First-principles data

## gallium antimonide (GaSb), applied [001]–[110] shear of +3.6%
r2SCAN meta-GGA results
remark: without LO-TO splitting
top zone-centre optical mode: 227 cm⁻¹
measured: unstrained GaSb (zinc blende, F-43m): highest zone-centre phonon = 225.6 cm⁻¹ (Raman scattering)

## Cu₂MgGeTe₄ (I4̄2m, No. 121), +3% isotropic strain within the (001) plane
r2SCAN meta-GGA results
remark: without LO-TO splitting
top zone-centre optical mode: 242 cm⁻¹

## lanthanum fluoride sulfide (LaSF) (Pnma, No. 62)
DFT (PBEsol) results
remark: without LO-TO splitting
top zone-centre optical mode: 325 cm⁻¹

## L21 GaFe₂Mn (Fm3̄m, No. 225)
PET-OMat-S (machine-learned potential) results
remark: not the ground state; without LO-TO splitting
top zone-centre optical mode: 269 cm⁻¹

## iron tetranitride (FeN₄) (P1̄, No. 2), -2% isotropic strain within the (001) plane
r2SCAN meta-GGA results
remark: without LO-TO splitting
top zone-centre optical mode: 1238 cm⁻¹

## Al₂InNP₂ (I4̄m2, No. 119)
MACE-MPA-0 (machine-learned potential) results
remark: without LO-TO splitting
top zone-centre optical mode: 458 cm⁻¹

## InAgIrZr (F4̄3m, No. 216), in the unit cell of ZrIrCuIn
MACE-MPA-0 (machine-learned potential) results
remark: without LO-TO splitting
top zone-centre optical mode: 197 cm⁻¹

## Ga₄AlSr (P6/mmm, No. 191)
PET-OMAD-S (machine-learned potential) results
remark: without LO-TO splitting
top zone-centre optical mode: 199 cm⁻¹